Simulation summary

- NbMo$_2$CrN$_4$ (P$\bar{6}$m2), point defect In$_{Cr}$, 1 out of 4: DFT (PBEsol) N(E) within ~0.4 eV of E$_F$ 0.363 states/eV per atom
- Hf2Au (I4/mmm), (001) surface, 17.6 Å film: DFT (PBE) N(E) within ~0.2 eV of E$_F$ 1.122 states/eV per atom
- Mo$_8$MnCoPt$_2$Ni$_4$ (I4/mmm): PET-OMat-S (machine-learned potential) V/N 13.7 A^3/atom
- SnSSe (P3m1), sheet, 1 layer thick: revTPSS (remark: doubtful) electron affinity (EA) 5.07 eV
- CaCo$_2$O$_4$ (Cmcm): PW91 (remark: doubtful: it includes the strain energy of another functional's geometry) formation energy per atom -1.58 eV per atom
- (10$\bar{1}$0)-oriented InGaO$_3$ II surface, 8.6 Å thick film: HSE06@PBE electron affinity (EA) 4.69 eV
- Cd$_4$Mg$_2$S$_3$Se$_3$ (P$\bar{3}$m1), point defect Ag$_{Cd}$ (next to 3 S and 3 Se), 25% Ag-doped: DFT (PBE) (remark: doubtful) N(E) within ~0.4 eV of E$_F$ 0.316 states/eV per atom
- (11$\bar{2}$0)-oriented ordered In$_{0.5}$Ga$_{0.5}$N surface (R3m), 10.1 Å thick film: DFT (PBE) ionization energy 5.16 eV
- GeSb2Se4 (R3m), sheet, 2 layers: DFT-LDA (remark: doubtful) E$_{vac}$ − E$_F$ 5.91 eV
- TiZrPTe2 (C2/m), sheet, 2 layers: PBE+D3(BJ) average nearest-neighbor distance ⟨d$_{NN}$⟩ 2.643 Å, distance between the outermost atomic planes 16.09 Å, avg. interlayer spacing 9.493 Å
- BiP (R3m), (11-20) surface, 12.2 Å film: PET-OMAD-S (machine-learned potential) specific surface energy 0.51 J/m^2
- CoPdNiSi6 (Imm2): r2SCAN meta-GGA formation energy per atom -0.33 eV per atom
- rocksalt NiO, point defect Cu$_{Ni}$, 12.5% Cu-doped: DFT (PBE) (remark: not the ground state) total spin magnetic moment of the cell 11.85 μ_B
- (010)-oriented monoclinic HfO$_2$ surface (P2$_1$/c), 10.3 Å thick film: vdW-DF-cx calculated direct band gap 1.574 eV [experiment: bulk HfO2 (monoclinic, P21/c): smallest direct gap = 5.61 eV (powder, 300 K, diffuse reflectance)]
- Cu, (111) film, about 8 Å thick, with Fe for the outermost Cu: DFT (PBE) net magnetization 1.30 μB per atom
- CdTe, point defect Ag$_{Cd}$, 1 out of 16: PET-OMAD-S (machine-learned potential) energy of substitution 0.97 eV